At the r2SCAN level, Ni3AgCuGa3 (Pmm2) (at 8 GPa) shows a maximum distance from Cu to its first-shell neighbors of 2.685 Å and a relative volume variation of -4.899 %.

At the PET-OMat-S+D3(BJ) (machine-learned potential) level, NaAlSe2 (I-42d) (remark: doubtful: it relaxed to a cell whose proportions differ from the given one's by over 8%) shows a volume per atom of 25 Å^3/atom. Measurements on NaAlSe2 (C2/c) find a volume of 24.88 Å³/atom (diffraction).

At the HSE06 level, Mg2PdAl (P4/mmm) (-2.4% uniaxial strain along [100]) shows a calculated band gap of 0.0 eV.

At the PET-OMat-S (machine-learned potential) level, Ir2Ni3 (I4/mmm) shows a volume per atom of 12 Å^3/atom.

According to PBEsol, SrMg2P2 (I4/mmm) has a volume per atom of 22 Å^3/atom.

At the vdW-DF3-opt1 level, Zr2CoRuSi2 (C2/m) shows a volume per atom of 15 Å^3/atom.

At the HSE06 level, Sr2BiNbO6 (C2/m) shows a calculated band gap of 2.9 eV.

At the r2SCAN level, Sr4Ca4Mg3Ag (P1) (at 4 GPa) (remark: doubtful: the cells may differ in a second way, such as a distortion that only some of them made, so their differences needn't come from the stated change) shows a mass density of 2.919 g/cm3, a mean nearest-neighbor separation of 3.156 Å, a shortest Mg–neighbor distance in the first coordination shell of 2.856 Å, a maximum distance from Mg to its first-shell neighbors of 3.678 Å and a relative volume variation of -17.80 %.

According to revTPSS, Sr3Y2MoO9 (P-3m1) (remark: doubtful: it includes the strain energy of another functional's geometry) has an E_form of -2.9 eV per atom.

According to HSE06, Nb2V2C3 (C2/m) (remark: without LO-TO splitting) has an ω_max(Γ) of 736 cm-1.

At the HSE06 level, BaSr2Sc2O6 (I4/mmm) shows an electron effective mass m* of 1.03 mₑ.

At the r2SCAN level, Nb11W (Immm) (at 5 GPa) shows a maximum distance from W to its first-shell neighbors of 2.806 Å and a relative volume variation of -2.567 %.

At the r2SCAN level, Tl2NiSnTe4 (I-42m) shows a magnetic moment per atom of 0.0 μB/atom.

According to PBEsol, MgPbS2 (Pmc21) (remark: without LO-TO splitting) has an ω_max(Γ) of 355 cm-1.

At the LDA level, ReZrSe4 (Cmmm) shows an average DOS within approximately ±0.2 eV of the Fermi level of 0.859 states/eV per atom, a DOS spin polarization near E_F of -19.16 % and a largest atomic spin magnetic moment of 0.675 μB.

At the HSE12s level, CsHgNO3Cl2 (P63/mmc) (-0.5% biaxial strain in the (10-10) plane) shows a calculated band gap of 5.3 eV. When unstrained CsHgNO3Cl2 (P63/mmc) is measured, the band gap is 3.1 eV.

At the DD-PBE0 level, SiC2N4 (Pn-3m) (remark: doubtful: the step to a band edge, which was taken from another method's bands, may not hold here) shows a calculated band gap of 7.2 eV.

At the GW (G0W0@PBE) level, RbBrCl2 (R-3m) (+2% biaxial strain in the (0001) plane, other dimensions held) shows a calculated band gap of 5.1 eV.

At the SevenNet-l3i5 (machine-learned potential) level, Sr3Ga2Cu2O5Se2 (I4/mmm) shows a G_VRH of 38.10 GPa, an E_Hill of 99.07 GPa, a C11 of 139.1 GPa, a C12 of 91.02 GPa, a C13 of 51.24 GPa and a C33 of 103.0 GPa.

According to PBEsol, WTi2O6 (P-31m) has a reflectance (589 nm) of 4.958 %, an optical constant n at 589 nm of 1.336, an extinction coefficient k at 589 nm of 0.407, an optical constant n at 193 nm of 1.720 and an extinction coefficient k at 193 nm of 0.978.

At the PBEsol level, LuGaB2O6 (R-3) shows a directional harmonic mean hole mass ⟨1/m_h*⟩⁻¹ of 1.779 mₑ, a G_VRH of 82.27 GPa, an E_Hill of 213.7 GPa, a C11 of 353.8 GPa and a C12 of 138.9 GPa.

At the r2SCAN level, Ga3B3As4Bi2 (P3m1) (+4.5% uniaxial strain along [11-20]) shows a volume per atom of 21 Å^3/atom.

According to LDA, Co4Fe3Pd (P-6m2) has a magnetic moment per atom of 1.6 μB/atom.

At the evGW0@r²SCAN level, CH3F (P21/c) shows a calculated band gap of 12.1 eV.

At the r²SCAN+SOC level, Nb3S2Te4 (P3m1) shows a calculated band gap of 0.0 eV.

At the mBJ level, CoGa2SSe3 (P1) (remark: not the ground state; doubtful) shows an electron effective mass m* of 2.40 mₑ.

At the LDA level, In2AlN3 (P3m1) (+1.5% uniaxial strain along [0001], other dimensions held) shows a calculated band gap of 0.2 eV.

At the LDA+SOC level, TaCo4Al3 (P4/mmm) shows a calculated band gap of 0.0 eV.

According to HSE06, KTlCa2Br6 (R3) has a calculated min. direct gap of 5.094 eV and a median photon energy of the optical transitions of 9.018 eV.

According to r²SCAN+rVV10, Cr2MoS2Se4 (P3m1) has a volume per atom of 19 Å^3/atom.

According to LDA, Sc2TeSe (P4/mmm) has a bulk modulus K of 85 GPa.

At the MACE-MPA-0 (machine-learned potential) level, VMo2O8 (P-3m1) (remark: doubtful: it relaxed to a cell whose proportions differ from the given one's by over 8%) shows a lowest optical phonon frequency at Γ (imaginary shown as negative) of 37.72 cm-1.